DFT results

Within SevenNet-l3i5 (machine-learned potential), NbBi₂O₆ (niobium bismuth oxide) in Pbca is found to have a formation enthalpy of -1.64 eV per atom.

Within DFT (PBE), SbMoN in P4/nmm is found to have a formation enthalpy of 0.35 eV per atom.

Within optB88-vdW, InLiO (indium lithium oxide) in Pma2 is found to have a formation enthalpy of -1.36 eV per atom.

Cr₄MnFeB₄ (chromium manganese iron boride) in P4/m was studied in DFT (PBEsol), where its formation enthalpy equals -0.48 eV per atom.

Within SevenNet-l3i5 (machine-learned potential), TiZrO4 in P4/mmm is found to have a formation enthalpy of -2.98 eV per atom. When TiZrO4 (alloy, Pbcn) is measured, the formation enthalpy is -2024 kJ/mol (298 K, oxide-melt solution calorimetry).

Within SevenNet-0 (machine-learned potential), CuScO2 in P-6m2 is found to have a formation enthalpy of -2.01 eV per atom.

Sr₂MgReS₆ (strontium magnesium rhenium sulfide) in I4/m was studied in DFT (PBE), where its formation enthalpy equals -1.04 eV per atom.

Within DFT (PBEsol), Yb3SnO in Pm-3m (remark: doubtful) is found to have a formation enthalpy of -1.94 eV per atom.

Mo₂PtNi intermetallic in P2/m was studied in optB88-vdW, where its formation enthalpy equals 0.01 eV per atom.

Within PET-OMAD-S (machine-learned potential), AgTaP2 in R-3m is found to have a formation enthalpy of -0.18 eV per atom.

MoN in F-43m was studied in r2SCAN+D3(BJ), where its formation enthalpy equals -0.14 eV per atom. Experiment gives MoN (phase not stated) a formation enthalpy of -70 kJ/mol.

Al2PAs in R3m was studied in DFT (PBE), where its formation enthalpy equals -0.58 eV per atom.

Within DFT (PBEsol), ZrTi₂N₃ (zirconium titanium nitride) in C2/m (ordered, space group C2/m) is found to have a formation enthalpy of -1.91 eV per atom.

KLaRu2O6 in P4/mmm was studied in r2SCAN meta-GGA (remark: doubtful: it includes the strain energy of another functional's geometry), where its formation enthalpy equals -1.97 eV per atom.

Within DFT (PBE), Pb2CdSe3 in Immm is found to have a formation enthalpy of -0.53 eV per atom.

Mn₃BN₃ in P4/mmm was studied in DFT (PBE) (remark: doubtful: it includes the strain energy of another functional's geometry), where its formation enthalpy equals -0.08 eV per atom.

rock-salt HfN in Fm-3m was studied in DFT (PBE), where its formation enthalpy equals -1.71 eV per atom. Experiment gives it a formation enthalpy of -371 kJ/mol.

Within PBE+D3(BJ), WMo3S6Se2 in Cm is found to have a formation enthalpy of -0.91 eV per atom.

Within DFT (PBE), brownmillerite In₂Sr₂O₅ is found to have a formation enthalpy of -2.11 eV per atom.

Within vdW-DF-cx, AlB5P6 in Amm2 (remark: doubtful: it includes the strain energy of another functional's geometry) is found to have a formation enthalpy of 0.18 eV per atom.

ScInAlN₃ (scandium indium aluminum nitride) in P3m1 was studied in DFT (PBE), where its formation enthalpy equals -0.83 eV per atom.

MnFePtNi₉ intermetallic in P3m1 was studied in DFT (PBEsol), where its formation enthalpy equals -0.07 eV per atom.

Within WC, CdSnHg₂S₄ (cadmium tin mercury sulfide) in Pmmm (remark: doubtful: it includes the strain energy of another functional's geometry) is found to have a formation enthalpy of -0.44 eV per atom.

Within PET-OMAD-S (machine-learned potential), Ga₂BP₃ in Cc is found to have a formation enthalpy of -0.32 eV per atom.

Cu2PbSnS5 in P3m1 was studied in DFT-LDA, where its formation enthalpy equals -0.30 eV per atom.

Within DFT (PBE), TaNb₃C₄ (tantalum niobium carbide) in C2/m is found to have a formation enthalpy of -0.64 eV per atom.

Within DFT (PBEsol), B₂NP in P3m1 is found to have a formation enthalpy of -0.34 eV per atom.

NiCu intermetallic in Pm-3m was studied in DFT (PBEsol), where its formation enthalpy equals 0.09 eV per atom.

Within DFT (PBEsol), CaSnPbCl₆ (calcium tin lead chloride) in P312 is found to have a formation enthalpy of -1.52 eV per atom.

Be₂AsI in P3m1 was studied in DFT-LDA, where its formation enthalpy equals -0.24 eV per atom.

ErNbO₄ (erbium niobium oxide) in Cmmm was studied in DFT (PBE), where its formation enthalpy equals -2.97 eV per atom.

Ge₇C in P3m1 was studied in PET-OMat-S (machine-learned potential), where its formation enthalpy equals 0.34 eV per atom.